[DFT-LDA] MgZnPI [No. 156]: lowest optical phonon at the zone centre (negative if imaginary) = 36.48 cm⁻¹
[DFT (r2SCAN)] TiMo₂ [No. 139]: energy of formation = -0.15 eV per atom
[DFT (PBE)] LiAg7 [Fm-3m]: Poisson's ratio (Hill average) = 0.324, longitudinal speed of sound in a polycrystal = 3.727 km/s, transverse speed of sound in a polycrystal = 1.901 km/s, elastic Debye temperature = 244.2 K
[MACE-MPA-0 (machine-learned potential)] Hf4AuCuAl6 [C2/m]: energy of formation = -0.49 eV per atom
[MACE-MPA-0+D3(BJ) (machine-learned potential)] Hf₂TiS₃Se₃ [No. 156]: elastic constant C44 = 8.77 GPa
[SevenNet-0 (machine-learned potential)] WCo [No. 187], on the lattice of WRu: elastic constant C44 = 9.92 GPa, Poisson's ratio (Hill average) = 0.436
[LAK] MgZnO2 [Cm], Cm order with 44% unlike pairs (remark: doubtful: it includes the strain energy of another functional's geometry): energy relative to the Cm order with 56% unlike pairs = 1.279 meV/atom
[DFT (r2SCAN)] TiSiC₂ [No. 156], +3% biaxial strain in the (0001) plane (remark: doubtful): mean electron mass = 0.90 electron masses
[DFT (PBE)] TiRu [Pm-3m], on the lattice of ZrRu (remark: without LO-TO splitting): top optical phonon = 119 cm⁻¹
[BLYP] YScInN3 [Imm2]: mean electron mass = 0.42 electron masses
[SevenNet-0 (machine-learned potential)] Co2NiMn [I4/mmm] (remark: doubtful: it relaxed to a cell whose proportions differ from the given one's by over 8%): elastic constant C44 = 56.07 GPa, Poisson's ratio (Hill average) = 0.323, longitudinal speed of sound in a polycrystal = 4.208 km/s, transverse speed of sound in a polycrystal = 2.154 km/s, elastic Debye temperature = 323.1 K
[DFT (PBEsol)] Sn₂PtSSe₅, free-standing 2D crystal, +1.5% biaxial strain in its plane (remark: doubtful): electron affinity = 4.78 eV
[DFT (PBE)] InGa₃Al₂P₆ [No. 6], +1.5% uniaxial strain along [010]: energy relative to the unstrained cell = 1.749 meV/atom, uniaxial stress, positive in tension = 1.723 GPa
[DFT (PBEsol)] monoclinic indium digermanate, -2% uniaxial strain along [010]: volume = 12.9 Å³ per atom [expt.: unstrained In2Ge2O7 (C2/m): volume 12.73 Å³/atom (300 K, diffraction)]
[DFT (PBE)] Pt₃NiSi₄ [No. 26], -1.5% biaxial strain in the (001) plane: volume = 14.4 Å³ per atom
[DFT (r2SCAN)] RbGe3VO9 [P-6c2]: net moment = 0.00 μB per atom
[GW (G₀W₀@PBE)] stannous sulfide [No. 62], +3% biaxial strain in the (100) plane: computed band gap = 1.21 eV [expt.: unstrained SnS (orthorhombic (GeS-type, Pnma)): band gap 1.16 eV (single crystal, 20 K, x-polarised optical absorption)]
[EAM (force field)] Co2AgCu2 [C2/m], +1% uniaxial strain along [001]: volume = 12.9 Å³ per atom
[DFT (PBEsol)] titanium monosilicide [No. 225]: bulk modulus = 123 GPa
[LDA+U] MnSnO₄ [No. 65]: volume = 10.6 Å³ per atom
[DFT (PBEsol)] BaAl₂ZrO₆ [No. 155], at 1.5 GPa: volume = 10.8 Å³ per atom
[DFT (PBE)] In3AlN4 [R3m]: energy of formation = -0.19 eV per atom
[PW91] Mg₅In [No. 155], on the lattice of Mg5Au: computed band gap = 0.00 eV
[Stillinger-Weber (force field)] Cd5S2SeTe2 [R3m], -0.75% uniaxial strain along [0001] (remark: without LO-TO splitting): top optical phonon = 350 cm⁻¹
[EAM (force field)] Fe9CoPd2 [P4/mmm]: volume = 12.1 Å³ per atom
[AM05] In2GaAlP4 [I-4] (remark: doubtful): mean electron mass = 0.17 electron masses
[DFT-LDA] wurtzite GaAs [P63mc], +2.4% biaxial strain in the (0001) plane (remark: without LO-TO splitting): top optical phonon = 265 cm⁻¹ [expt.: GaAs (P63mc): highest zone-centre phonon 267 cm⁻¹ (nanostructure, Raman scattering at room temperature)]
[AM05] Au₃Cd [No. 221], at 6 GPa: volume = 16.8 Å³ per atom [expt.: Au3Cd (P4/mmm) at ambient pressure: volume 17.46 Å³/atom (diffraction)]
[DFT (PBE)] CuAg₇O₄ [No. 166], -1% biaxial strain in the (10-10) plane (remark: doubtful: the gap is so narrow that the bands may be crossed or inverted): computed band gap = 0.06 eV
[GLLB-SC] Ba₂S₃ [No. 109], +4.5% uniaxial strain along [001] (remark: doubtful): mean electron mass = 0.66 electron masses
[DFT (PBEsol)] HgZnSSe [No. 160], -3.6% uniaxial strain along [0001], other dimensions held: mean distance to the nearest neighbour = 2.412 Å, shortest distance from Se to its first shell of neighbours = 2.396 Å, longest distance from Se to its first shell of neighbours = 2.579 Å
[PET-MAD-S 1.6 (machine-learned potential)] K₄AlTaCl₁₂ [No. 166]: energy of formation = -1.97 eV per atom